DFT results

Measurements on KCl (Fm-3m) find a Poisson's ratio of 0.274 (300 K, isotropic average from elastic constants), a longitudinal speed of sound of 4.09 km/s, a transverse speed of sound of 2.18 km/s (sylvite, isotropic polycrystalline average) and a Debye temperature of 233 K. rock-salt KCl was studied in r²SCAN, where its Poisson's ratio (Hill average) equals 0.257, its longitudinal speed of sound in a polycrystal equals 4.009 km/s, its transverse speed of sound in a polycrystal equals 2.293 km/s and its elastic Debye temperature equals 241.2 K.
Within GGA-PBEsol, cubic Rb2S is found to have a Poisson's ratio (Hill average) of 0.303, a longitudinal speed of sound in a polycrystal of 3.087 km/s, a transverse speed of sound in a polycrystal of 1.642 km/s and an elastic Debye temperature of 162.8 K.
In experiments on ZnS (F-43m), the Poisson's ratio is 0.32 (polycrystal, 293 K, multispectral grade), the longitudinal speed of sound is 5.38 km/s (sphalerite, isotropic polycrystalline average), the transverse speed of sound is 2.776 km/s (295 K, Voigt-Reuss-Hill average of measured elastic constants) and the Debye temperature is 346 K (from elastic constants, from measured elastic constants). sphalerite (ZnS) was studied in GGA-PBE, where its Poisson's ratio (Hill average) equals 0.293, its longitudinal speed of sound in a polycrystal equals 5.295 km/s, its transverse speed of sound in a polycrystal equals 2.866 km/s and its elastic Debye temperature equals 349.7 K.
Measurements on AlP (F-43m) find a Knoop hardness of 500 kgf/mm², or 4.9 GPa (zincblende, 300 K) and a Debye temperature of 687 K (300 K). Within GGA-PBEsol, zinc-blende AlP in F-43m is found to have a Poisson's ratio (Hill average) of 0.275, a Vickers hardness (empirical estimate) of 6.944 GPa, a longitudinal speed of sound in a polycrystal of 7.933 km/s, a transverse speed of sound in a polycrystal of 4.419 km/s and an elastic Debye temperature of 535.9 K.
Within GGA-PBEsol, Ru2CuAl in Pmm2 is found to have a Poisson's ratio (Hill average) of 0.343, a longitudinal speed of sound in a polycrystal of 6.015 km/s, a transverse speed of sound in a polycrystal of 2.940 km/s and an elastic Debye temperature of 416.9 K.
As measured, CsI (Pm-3m) has a Poisson's ratio of 0.27 (cubic, polycrystal, 293 K), a longitudinal speed of sound of 2.212 km/s (CsCl structure, polycrystal, derived from elastic constants and density, VRH average), a transverse speed of sound of 1.276 km/s (CsCl type, 286 K, Hill average from single-crystal constants, ultrasonic pulse) and a Debye temperature of 102 K. Within PET-OMAD-S (machine-learned potential), CsCl-type CsI is found to have a Poisson's ratio (Hill average) of 0.226, a longitudinal speed of sound in a polycrystal of 2.203 km/s, a transverse speed of sound in a polycrystal of 1.311 km/s and an elastic Debye temperature of 120.9 K.
As measured, C (Fd-3m) has a Poisson's ratio of 0.07 (diamond, 298 K), a longitudinal speed of sound of 18000 m/s (diamond), a transverse speed of sound of 12.8 km/s (diamond) and a Debye temperature of 2230 K (diamond, limit as T approaches 0 K). cubic diamond (C) was studied in PET-OMAD-S (machine-learned potential), where its Poisson's ratio (Hill average) equals 0.095, its longitudinal speed of sound in a polycrystal equals 17.21 km/s, its transverse speed of sound in a polycrystal equals 11.51 km/s and its elastic Debye temperature equals 2108 K.
In experiments on AuCu3 (Pm-3m) at ambient pressure, the Debye temperature is 285 K (calorimetric, low-temperature limit). Within GGA-PBEsol, auricupride (AuCu3) (8 GPa) is found to have a Poisson's ratio (Hill average) of 0.358, a longitudinal speed of sound in a polycrystal of 4.818 km/s, a transverse speed of sound in a polycrystal of 2.267 km/s and an elastic Debye temperature of 329.6 K.